r²SCAN predicts that CsBe4As3 [P4/mmm] has an average electron effective mass of 0.36 m₀.

LDA gives CdZn3SeTe3 [Amm2] a cell volume per atom of 27 A^3/atom.

r2SCAN+D3(BJ) gives Hf2S2Se4Ti [#2] an average distance from S to its 3 nearest neighbors of 2.500 angstrom.

TM gives GaPt2Ti3 [#123] a computed bandgap energy of 0.0 eV.

GGA-PBEsol gives W3Ir [Pm-3n] a cell volume per atom of 15 A^3/atom.

r²SCAN gives Au5Pt [#65] (-3.6% (100) biaxial strain) a density of states within about 0.2 eV of the Fermi energy of 0.247 states/eV per atom, an E_strain of 23.46 meV per atom and an average in-plane stress (σxx + σyy)/2 (tensile > 0) of -7.016 GPa.

optPBE-vdW predicts that LiPt2Ru [#123] has a cell volume per atom of 15 A^3/atom.

r²SCAN gives Au3Br6CsNa2 [#12] a cell volume per atom of 39 A^3/atom.

MACE-MPA-0 (machine-learned potential) gives Co4Al3Ge [P4/mmm] (-2% biaxial strain in the (001) plane) a lowest zone-centre optic mode frequency (negative when imaginary) of 112.7 cm⁻¹.

MGGAC predicts that AsBiTe4Tl2 [#10] has a computed bandgap energy of 0.2 eV.

LDA predicts that Ru2CO [R3m] has a cell volume per atom of 10 A^3/atom.

rVV10 predicts that AsBr4Sb3Te4 [#8] (fixed Te4Sb3AsI4 cell) (remark: without LO-TO splitting) has a maximum zone-center phonon frequency (no LO-TO splitting) of 178 cm⁻¹.

PET-OMAD-S+D3(BJ) (machine-learned potential) predicts that AlGaSe6Zn3 [#160] (fixed ScZn3GaSe6 cell) has a lowest zone-centre optic mode frequency (negative when imaginary) of 25.39 cm⁻¹.

SevenNet-l3i5 (machine-learned potential) predicts that O2SSeSnSr2 [#8] has a cell volume per atom of 21 A^3/atom.

BEEF-vdW predicts that CGeSi2 [#31] (+2.4% [010] uniaxial strain, lateral dimensions fixed) has a density of states within about 0.2 eV of the Fermi energy of 0.183 states/eV per atom.

r²SCAN predicts that Mg2Zn2SeS3 [C2] (remark: without LO-TO splitting) has a maximum zone-center phonon frequency (no LO-TO splitting) of 350 cm⁻¹.

r²SCAN predicts that CoNb2 [#140] (-3% (110) biaxial strain) (remark: without LO-TO splitting) has a maximum zone-center phonon frequency (no LO-TO splitting) of 346 cm⁻¹.

r²SCAN gives chalcopyrite zinc silicon nitride (-1.2% (001) biaxial strain) an average κL at 300 K of 61.45 W/m·K, a κL perpendicular to c at 300 K of 60.12 W/m·K, a lattice thermal conductivity in the c direction at 300 K of 64.09 W/m·K and an isotopically pure lattice thermal conductivity κ_pure at 300 K, averaged over x, y and z of 65.09 W/m·K.

r²SCAN gives calcium trisulfide [#41] a computed bandgap energy of 1.2 eV.

BEEF-vdW gives Ga2NbO8Ta [#8] an E_form of -2.4 eV atom⁻¹.

HSE06 gives AgNbTiW [#47] (remark: doubtful: it includes the strain energy of another functional's geometry) an E_form of 0.2 eV atom⁻¹.

r2SCAN+SOC gives GaIr2Ta [#139] a cell volume per atom of 15 A^3/atom.

r²SCAN predicts that Na4PdPtSe4 [#8] has a density of 5.233 g/cc, an average nearest-neighbor distance of 2.677 angstrom, a lattice parameter a of 10.73 angstrom, a cell parameter along the b axis of 3.710 angstrom, a cell length c of 11.31 angstrom and a β angle of the conventional unit cell of 90.34 deg.

GGA-PBEsol predicts that Al3BiPSb [#156] has a Hill shear modulus of 27.68 GPa, a Young's modulus (Voigt–Reuss–Hill average) of 71.06 GPa, an elastic tensor component C11 of 94.18 GPa, an elastic tensor component C12 of 37.97 GPa, an elastic tensor component C13 of 29.52 GPa and an elastic tensor component C33 of 111.1 GPa.

vdW-DF3-opt2 gives IGZO [#160] (-1% (0001) biaxial strain) a cell volume per atom of 12 A^3/atom.

PET-MAD-S 1.6 (machine-learned potential) gives GaHKP [#156] a Hill shear modulus of 28.71 GPa, a Young's modulus (Voigt–Reuss–Hill average) of 69.71 GPa, an elastic tensor component C11 of 109.0 GPa, an elastic tensor component C12 of 25.94 GPa, an elastic tensor component C13 of 20.48 GPa and an elastic tensor component C33 of 46.12 GPa.

LAK predicts that half-Heusler MgPtSb [F-43m] (-0.5% biaxial strain in the (110) plane) has a density of states within about 0.2 eV of the Fermi energy of 0.392 states/eV per atom, an average electron speed at the Fermi level of 8.445 10⁵ m/s, an E_strain of 0.519 meV per atom and an average in-plane stress (σxx + σyy)/2 (tensile > 0) of -0.801 GPa.

Experimentally, Zn0.75Mg0.25S (alloy, P63mc) has a band gap of 3.95 eV (film, 300 K, optical transmission). N12-SX predicts that MgS4Zn3 [#115] (fixed CdZn3S4 cell) has a computed smallest direct gap of 3.634 eV.

vdW-DF-cx gives Ge5SSe3Te [#107] a cell volume per atom of 23 A^3/atom.

optB86b-vdW predicts that V3Zn6Al2Ga [C2/m] (-0.75% biaxial strain in the (001) plane) has a density of states within about 0.4 eV of the Fermi energy of 0.395 states/eV per atom.

r2SCAN-L predicts that MgPt2Ta [#25] has a density of states within about 0.2 eV of the Fermi energy of 0.545 states/eV per atom and an average electron speed at the Fermi level of 5.251 10⁵ m/s.

PET-OMAD-S (machine-learned potential) gives Li2SbTe4Y [#10] a Hill shear modulus of 23.48 GPa, a Young's modulus (Voigt–Reuss–Hill average) of 57.37 GPa, a ν_VRH of 0.222, a longitudinal wave velocity of the polycrystalline aggregate of 3.437 km/s, a vt (polycrystal) of 2.056 km/s and a Debye temperature ΘD from the average sound velocity of 224.5 K.